r2SCAN+D3(BJ) gives Mo2TiWS8 (space group Imm2) (+0.8% [001] uniaxial strain) a first-shell Mo bond distance (max.) of 2.420 Å and an average Poisson strain of -0.147 %.
HSE06 gives In3PAs2 (space group Imm2) (+1.6% (001) biaxial strain, out-of-plane dimension fixed) a calculated lowest direct bandgap of 0.455 eV. As measured, unstrained In3PAs2 (alloy, F-43m) has a band gap of 0.7 eV (0 K, transmission edge and photoluminescence).
r2SCAN+rVV10 predicts that Mo2TiWSe8 (space group Imm2) has a ΔE_f of -0.8 eV/atom.
B3LYP gives CuAlTe2 (space group I-42d) (+3% biaxial strain in the (001) plane) a calculated energy band gap of 2.3 eV. As measured, unstrained CuAlTe2 (chalcopyrite, I-42d) has a band gap of 2.06 eV (300 K).